Calculated properties

| Compound | Space group | System | experiment | Theory | Result |
|---|---|---|---|---|---|
| EuGaHF₄ | P4/nmm | - | - | r2SCAN+U, with Eu²⁺ and U = 5 eV | r2SCAN+U bandgap with 4f electrons treated as valence 2.66 eV |
| K3NaFeCl6 | P21/m | - | K3NaFeCl6 (R-3c): volume 26.28 Å³/atom (diffraction) | r2SCAN+U+rVV10 | average volume per atom 41.2 Å^3/atom |
| NaTl2BiF6 | Fm-3m | - | - | DFT-r2SCAN | r2SCAN high-frequency relative permittivity 2.99 |
| LuRu | Pm-3m | - | - | DFT-PBE | formation energy -0.37 eV atom⁻¹ |
| GdPt₂Cu₃ | R3m | - | - | r2SCAN+rVV10 | average volume per atom 15.2 Å^3/atom |
| Mg₂PCl | Pna2₁ | - | - | r2SCAN+rVV10 | average volume per atom 24.5 Å^3/atom |
| double perovskite Rb₂KScF₆ | Fm-3m | - | - | DD-r2SCANH with spin-orbit coupling | calculated electronic band gap 12.35 eV |
| TaTc3 | Pm-3m | no spin | - | DFT-r2SCAN | bulk elastic modulus 281 GPa |
| ZrMnFeIr5 | I4mm | - | - | DFT-r2SCAN | maximum on-site magnetic moment 3.38 μ_B; volume magnetization μ0M 0.03 T; modulus of the electron spin polarization P(EF) 16 %; energy by which FM order is favored over the best competing order -142.5 meV per magnetic atom |
| Rh₂Pd₂AuIn₆ | P4/mmm | - | - | DFT-PBE | calculated density 10.15 g/cm^3; cohesive energy (E_coh) 3.59 eV atom⁻¹; N(EF) 0.47 per eV per atom |
| NaFeO2 | Pna21 | transition: Néel | - | r2SCAN linear response | Curie-Weiss temperature from linear response -1364 K; magnon bandwidth from linear-response theory 163 meV; spin-wave speed c from linear-response exchange parameters 49.0 km/s |
| K₃Mg₄H₁₂ | Im-3m | - | - | DFT-r2SCAN | calculated density 1.52 g/cm^3; ΔE vs. competing phases 149 meV atom⁻¹; cohesive energy (E_coh) 2.15 eV atom⁻¹; N(EF) 0.26 per eV per atom |